DFT results

- CoFeB2 (space group P21/m, monoclinic): vdW-DF-C09 magnetization M 0.0 μB/atom
- CaMnB3O7 (space group Cmme): PBE+U magnetization M 0.3 μB/atom
- iron(II) iodide, nanosheet: HSE03 magnetization M 1.3 μB/atom
- RhCo (space group Pm-3m): LDA (remark: not the ground state) magnetization M 1.1 μB/atom
- VNbO4 (space group Pmn21, orthorhombic), +1.5% uniaxial strain along [010]: PBEsol magnetization M 0.3 μB/atom
- VTiO4 (space group I-4m2, tetragonal), +6.75% shear strain between [110] and [001]: PBE magnetization M 0.2 μB/atom
- cubic perovskite FeBaO3, spins ferromagnetic: LDA magnetization M 0.7 μB/atom; vs measured: FeBaO3 (cubic perovskite, Pm-3m): saturation moment per atom 0.7 μB (powder, in a saturating field, magnetisation)
- Ag5Mn2O6 (space group P-31m, trigonal): r2SCAN magnetization M 0.5 μB/atom
- NiCd4Se5 (space group R3m, rhombohedral), at 2 GPa: PBEsol magnetization M 0.1 μB/atom
- Hf2CoPt3Si4 (space group C222): PBEsol magnetization M 0.1 μB/atom
- NiAs-type manganese telluride: PBEsol (remark: not the ground state) magnetization M 2.0 μB/atom
- Fe2Co3Ni (space group Cm), +2.25% biaxial strain in the (100) plane, other dimensions held: PBE magnetization M 1.9 μB/atom
- InMn3Ti3Sb (space group Amm2, orthorhombic), +0.8% biaxial strain in the (001) plane: PBEsol (remark: doubtful) magnetization M 0.6 μB/atom
- CrMn2SO7 (space group P21, monoclinic): r2SCAN magnetization M 0.5 μB/atom
- SnNiRhMn (space group F-43m, cubic): PBE magnetization M 1.1 μB/atom; vs measured: SnNiRhMn (L2_1 Heusler, Fm-3m): saturation moment per atom 1.01 μB
- rutile nickel fluoride, +1.6% biaxial strain in the (001) plane: optB86b-vdW magnetization M 0.0 μB/atom
- CrOBr, sheet, -1.5% biaxial strain in its plane: PBE+U magnetization M 1.0 μB/atom
- W2CuLi2O8 (space group P-1, triclinic), -1.5% uniaxial strain along [100]: PBE magnetization M 0.1 μB/atom
- Fe3BiO6 (space group Cmcm, orthorhombic): r2SCAN magnetization M 0.5 μB/atom
- trirutile-type nickel tantalate, spins ferromagnetic: PBE magnetization M 0.2 μB/atom
- CsNa3Mn2F12 (space group P-4m2): r2SCAN magnetization M 0.3 μB/atom
- WNiCa2O6 (space group Fm-3m, cubic): WC+U magnetization M 0.2 μB/atom
- Pt3FeHf2 (space group R-3m, rhombohedral): PBEsol magnetization M 0.3 μB/atom
- Ni2Fe (space group I4/mmm, tetragonal): r2SCAN magnetization M 1.4 μB/atom; vs measured: Ni2Fe (alloy, Fm-3m): saturation moment per atom 1.444 μB (2 K, SQUID)